First-principles data

KMgNiO6I (space group P312, no. 149) (+1.2% biaxial strain in the (0001) plane) was studied in HSEsol, where its computed VBM–CBM gap equals 3.90 eV.
Within DFT-PBEsol, beta-GeTe is found to have an average volume per atom of 25.7 Å3/atom. As measured, it has a volume of 27.27 Å³/atom (diffraction).
Within MACE-MPA-0 (machine-learned potential), ordered KCl0.5Br0.5 (space group R-3m, no. 166) (+1.6% biaxial strain in the (0001) plane, other dimensions held) is found to have a strain energy per atom of 2.123 meV/atom and an average in-plane normal stress (+ tensile, − compressive) of 0.589 GPa.
BeS (beryllium sulfide) (space group P42/mnm, no. 136) was studied in DFT-r2SCAN, where its average volume per atom equals 15.1 Å3/atom.